Simulation summary

HZO (HfZrO4) (I4_1/a, #88), nitrogen on the oxygen site (NO), 12.5% N substitution | r²SCAN (remark: doubtful) | largest spin moment on one atom: 0.564 μB
Mg2HfZrO6 (R3) | LDA (remark: doubtful) | hole mass (harmonic mean over directions): 2.371 m_e
rock-salt NaBr (Fm-3m), (110) surface, 12.6 Å film | PBE (remark: doubtful: it includes the strain energy of another functional's geometry) | surface energy: 0.25 J/m2 [experimental value: NaBr (Fm-3m): surface energy 0.178 J/m² ((001) face, extrapolated to 0 K, cleavage or contact angle)]
yttrium fluoride (YF3) (Pnma, #62) | PBE | lattice constant a: 6.168 Å | lattice constant b: 6.906 Å | lattice constant c: 4.813 Å | density: 4.727 g/cm³ | mean distance to the nearest neighbour: 2.240 Å | shortest distance between two atoms: 2.180 Å [experimental value: a = 6.367, b = 6.858, c = 4.393 Å (orthorhombic beta-YF3 type, 293 K, Pnma setting, X-ray diffraction, on the paper's own axes), density 5.069 g/cm³]
FeTi2P2Cl2 (Cm, #8) | PET-OMat-S (machine-learned potential) | bulk modulus: 24 GPa
cubic magnesium germanide, silver on the magnesium site (AgMg), 1/32 substitution | WC (remark: doubtful: it includes the strain energy of another functional's geometry) | substitution energy: 0.75 eV
ZrSnSe4 (P2/m), sheet, 1 layer | optB88-vdW | work function: 6.04 eV
SnGe2Si3N8 (C2, #5), gallium on the silicon site (GaSi) (site 2 of 2), 1/6 substitution | PBE | net spin moment of the cell: 0.999 μB | largest spin moment on one atom: 0.166 μB